First-principles data

Compound & Symmetry & System & Functional & Remark & Result & observed \\
\hline
orthorhombic CaBi2 (001) & Cmcm & 9.1 Å film & PBEsol & - & calculated electronic band gap 0.00 eV & bulk CaBi2 (Cmcm): band gap = 0 eV (a metal, no gap) \\
cubic AlIn3N4 & P-43m & Fe substitutional on Al (Fe_Al), 1 in 4 & r2SCAN+rVV10 & - & net spin magnetisation per cell 5 Bohr magnetons; largest on-site spin moment 3.609 Bohr magnetons & - \\
KI & - & (001) film, about 10 Å thick & PBE+D3 & - & VBM depth below vacuum 5.77 eV & - \\
Na2PdC2 & P-3m1 & (11-20) surface, 4.5 Å film & PBE & - & calculated min. direct gap 1.302 eV & bulk Na2PdC2 (P-3m1): smallest direct gap = 2.09 eV (powder, diffuse reflectance) \\
rhombohedral CrCl3 & - & freestanding sheet, 2 layers & LDA & - & largest on-site spin moment 2.693 Bohr magnetons & - \\
trigonal CrFeTe2 & P-3m1 & - & PBE & - & total magnetic moment per atom 1.01 Bohr magnetons per atom & - \\
hexagonal TaAsCl & P-6m2 & Te substitutional on Cl (Te_Cl), 1 in 8 & PBE+D3(BJ) & - & electronic DOS in a window of about ±0.4 eV centered on the Fermi energy 0.462 states/eV per atom & - \\
rhombohedral Li2RhPtGa4 (10-10) & R-3m & 5.0 Å film & r2SCAN & - & electron work function 3.82 eV & - \\
orthorhombic FeWCoNi & Cmme & - & PBEsol & - & atomic volume 11.5 Å³/atom & - \\
NiAg & P-6m2 & - & PET-OMat-S (machine-learned potential) & - & atomic volume 14.3 Å³/atom & - \\
NaCl-type SnSb (110) & - & 8.6 Å film & PBEsol & - & average distance from each atom to its closest neighbor 2.920 Å; film thickness t from the outermost nuclear positions 7.416 Å; minimum interatomic distance 2.903 Å & - \\
fcc CrH2 & - & Sn substitutional on Cr (Sn_Cr), 1 in 8 & PBE & not the ground state & electronic DOS in a window of about ±0.4 eV centered on the Fermi energy 0.411 states/eV per atom; electron spin polarization in an energy window around EF 35.72 %; net spin magnetisation per cell 19.46 Bohr magnetons; largest on-site spin moment 2.788 Bohr magnetons & - \\
orthorhombic Cs3Rb3Au2Ge8 & Pmm2 & - & PW91 & doubtful: it includes the strain energy of another functional's geometry & ΔH_mix relative to Rb3AuGe4 (Pmmn) and Cs3AuGe4 (Pmmn) 4.149 meV/atom & - \\
cubic GaBAl6N8 & F-43m & - & PET-OMat-S (machine-learned potential) & - & atomic volume 10.2 Å³/atom & - \\
monoclinic NbW2S6 & Cm & freestanding sheet, 1 layer & PET-OMat-S (machine-learned potential) & doubtful: it includes the strain energy of another functional's geometry & formation enthalpy -0.91 eV atom⁻¹ & - \\
trigonal Cd2SeTe (11-20) & P3m1 & 6.7 Å film & PBE & doubtful: it includes the strain energy of another functional's geometry & specific surface energy 0.19 J m-2 & - \\
monoclinic AgAl3 & C2/m & - & PBEsol & doubtful & electronic DOS in a window of about ±0.4 eV centered on the Fermi energy 0.314 states/eV per atom & - \\
tetragonal Mn2CoPd (110) & P4/mmm & 8.3 Å film & r2SCAN & - & electron work function 4.44 eV & - \\
monoclinic Hf4TiCN4 & Cm & neutral C-on-N antisite (C_N) (site 4 of 4), 30-atom cell & PBE & - & average outward displacement of the defect's nearest neighbors -0.023 Å; maximum atomic displacement in the host lattice 0.032 Å & - \\
CdI2-type MgBr2 & - & S substitutional on Br (S_Br), under -0.5% of biaxial strain in the (0001) plane, 1 in 18 & LDA & - & net spin magnetisation per cell 0.999 Bohr magnetons; largest on-site spin moment 0.414 Bohr magnetons & - \\
rhombohedral SnGeSSe (11-20) & R3m & 8.0 Å film & HSE06@PBE & - & VBM depth below vacuum 5.08 eV & - \\
MgO & - & (0001) surface slab, about 11 Å thick, with Zn for the outermost Mg & PBE & - & calculated electronic band gap 2.01 eV & - \\
NiSi2 & Fm-3m & neutral Si-on-Ni antisite, 24-atom cell, Si-rich & MS2 & doubtful: it includes the strain energy of another functional's geometry & formation energy 2.49 eV & - \\
Sn2GeSiO8 & P2/m & - & PBEsol & doubtful: the cell and its end members may not have kept one structure & ΔH_mix relative to Ge3SiO8 (P2/m) and Sn3SiO8 (P2/m) 24.05 meV/atom & - \\